Computed values

open-framework Si (Si24) (space group Cmcm) | DFT-LDA | K0 84 GPa [observed: bulk modulus 91 GPa (powder, synchrotron X-ray diffraction in a diamond anvil cell)]
orthorhombic MnSiN₂ (manganese silicon nitride) (space group Pna2₁, No. 33) | r2SCAN meta-GGA | hole effective mass (harmonic mean over directions) 1.361 m_e | maximum site-projected spin moment 3.865 Bohr magnetons
rhombohedral AlInS₃ (space group R3c, No. 161), +2% equibiaxial strain in (0001) | GLLB-SC | me* 0.20 m_e
trigonal VTaN (space group P3m1, No. 156) | GGA-PBE | ρ_calc 11.19 g/cm3 | average distance from each atom to its closest neighbor 2.072 Å | lattice parameter a 3.012 Å | c 4.644 Å | mean bond length between the V site and its 3 nearest neighbours 2.028 Å